revPBE+D3 predicts that orthorhombic YNiGe3 in #65 has a unit-cell parameter a of 4.041 Å, a cell length b of 21.463 Å and a lattice parameter c of 4.011 Å. Experimentally, YNiGe3 (Cmmm) has a = 4.054, b = 21.52, c = 4.062 Å (orthorhombic SmNiGe3-type, 300 K, Cmmm setting, powder x-ray diffraction with Si reference, on the paper's own axes).

PBE0 gives rhombohedral Co3Sn2S2 in #166 an atomic volume of 16.3 Å3/atom. Experimentally, it has a volume of 15.54 Å³/atom (diffraction).

r2SCAN gives C15 ScAl2 in #227 a unit-cell parameter a of 7.552 Å. Experiment gives it a = 7.58 Å (powder XRD).

r2SCAN with independent particles and G0W0's gap, at 589 nm predicts that PbF2 in Fm-3m (on the r2SCAN structure) has an optical refractive index of 1.75 and a n_max − n_min of 0.000. Experimentally, it has a refractive index of 1.767 (CaF2 type, at 589 nm).

BLYP predicts that hexagonal La5Ge3 in #193 has an atomic volume of 32.4 Å3/atom.

HSE06 gives A-type La2O3 an atomic volume of 16.3 Å3/atom. Measurements on La2O3 (Ia-3) find a volume of 18.62 Å³/atom (diffraction).

HSE06, corrected for spin-orbit coupling predicts that cubic Ba2YTaO6 has a computed VBM–CBM gap of 4.93 eV. In the lab, it shows a band gap of 4.6 eV (powder, diffuse reflectance).

PBEsol predicts that beta-MnS in #216 has a spin moment of manganese of 3.62 μ_B. Experiment gives it an ordered moment of 5 μB (β, zinc blende, for Mn).